crystal & symmetry & system & theory & result \\
\hline
Hf4InN3(10-12) surface & P63/mmc & - & DFT (r2SCAN) & γ_surf 2.00 J m⁻² \\
ZnZrP2O8 & I-4m2 & - & a hybrid's calculation of manganese's light (HSE06 ΔSCF on r2SCAN+U's structure, scaled to measurement) & Mn²⁺ photoluminescence (PL) energy 2.44 eV \\
cherepanovite (rhodium monoarsenide) & - & (0 1 1) slab & RPBE & hydrogen adsorption energy calculated with the RPBE functional 0.20 eV \\
AuPdFe2 & P4mm & - & DFT (r2SCAN) & ΔEf -0.05 eV/atom \\